Simulation summary

- Mg₂Zn(0 0 1) surface in #15, 5.0 Å slab: DFT (LDA) (remark: doubtful: it includes the strain energy of another functional's geometry) surface energy 0.68 J/m²
- YAl₂InN₄ in #47: DFT-PBEsol reciprocal of the direction-averaged inverse hole effective mass 0.566 m0, highest phonon frequency at q = 0 for the cell used in the calculation 698.7 cm-1
- WPt in #51: EAM (force field) cell volume per atom 16.8 A^3/atom
- ordered GaSe₀.₂₅S₀.₇₅ in #8: r2SCAN+D3(BJ) cell length a 15.77 angstrom, length of lattice vector b 3.631 angstrom, c-axis lattice parameter 6.283 angstrom, mass density 4.230 g cm⁻³, nearest-neighbor distance averaged over all atoms 2.347 angstrom, conventional unit cell angle β 97.55 deg
- 2H-SnS₂, ultrathin sheet, 1L: r2SCAN+D3(BJ) calculated energy gap 1.90 eV [lab value: SnS2 (P-3m1): band gap = 2.27 eV (monolayer)]
- Co₃Pd₂(0 0 1) surface in #12, 12.3 Å slab: SevenNet-0 (machine-learned potential) surface energy 1.67 J/m²
- ScInAlN₃ in #156: DFT-PBEsol static dielectric constant ε0 33.2
- Fe3Co2Pt in P4/mmm, (110) surface, 5.9 Å film: DFT (LDA) (remark: doubtful: it includes the strain energy of another functional's geometry) surface energy 3.10 J/m²
- Sc₅AlN₆ in #157: DFT-r2SCAN calculated energy gap 1.02 eV
- ZnTe(1 1 0) surface in #216, 10.9 Å slab: HSE06@PBE calculated lowest direct band-gap energy E_dir 2.398 eV [lab value: bulk ZnTe (F-43m): band gap = 2.26 eV]
- GaAl₂PAs₂(11-20) surface in #156, 7.9 Å slab: DFT-PBEsol EA 4.30 eV
- La₃LuO₆(0 1 0) surface in #8, 7.7 Å slab: DFT-HSE06 calculated energy gap 3.85 eV
- Sn3Se2Te in Immm: DFT-r2SCAN cell length a 4.335 angstrom, length of lattice vector b 6.157 angstrom, c-axis lattice parameter 13.00 angstrom
- GeSi₂ in #12, neutral vacant Ge site (VGe) (next to 3 Ge and 1 Si), cell size N_atoms = 72: DFT-r2SCAN average outward relaxation of the first-neighbor shell around the defect -0.214 angstrom, displacement d_max of the most displaced host atom 0.277 angstrom
- TiWC in #156, Mg-on-Ti substitution (MgTi), 1 out of 9: DFT-PBEsol density of electronic states g(E) within roughly 0.4 eV on either side of the Fermi level 0.494 states/eV per atom
- ordered SnSe₁.₂₅S₀.₇₅, ultrathin sheet: DFT-PBE (remark: doubtful) IP 6.21 eV
- CoB in Pnma, (001) surface, 5.8 Å film: DFT (LDA) density of electronic states g(E) within roughly 0.2 eV on either side of the Fermi level 0.823 states/eV per atom
- wurtzite GaP(10-10) surface in #186, 9.9 Å slab: HSE06@PBE IP 5.62 eV [lab value: GaP (F-43m): ionisation energy = 6 eV (approximate)]
- Si2GeO6 in C2: DFT-PBEsol mass density 3.170 g cm⁻³, nearest-neighbor distance averaged over all atoms 1.639 angstrom, cell length a 8.666 angstrom, length of lattice vector b 4.932 angstrom, c-axis lattice parameter 5.511 angstrom, conventional unit cell angle β 90.65 deg
- GeSb2Te4 in R3m, sheet, 2 layers: optB86b-vdW (remark: doubtful) work function φ 5.39 eV
- romarchite (SnO), ultrathin sheet, 1L: r2SCAN+rVV10 cleaving energy 0.50 J/m²
- half-Heusler LiMgBi in #216, neutral Li antisite on the Mg site (LiMg), cell size N_atoms = 24: DFT-HSE06 (remark: doubtful) net magnetic moment of the simulation cell (spin only) 0.249 μB, largest atomic spin magnetic moment 0.039 μB
- InGaAlSb₃(0 1 0) surface in #44, 8.9 Å slab: MACE-MPA-0 (machine-learned potential) surface energy 0.43 J/m²
- Mg6SiSn2 in Immm: DFT-PBEsol cell volume per atom 24.0 A^3/atom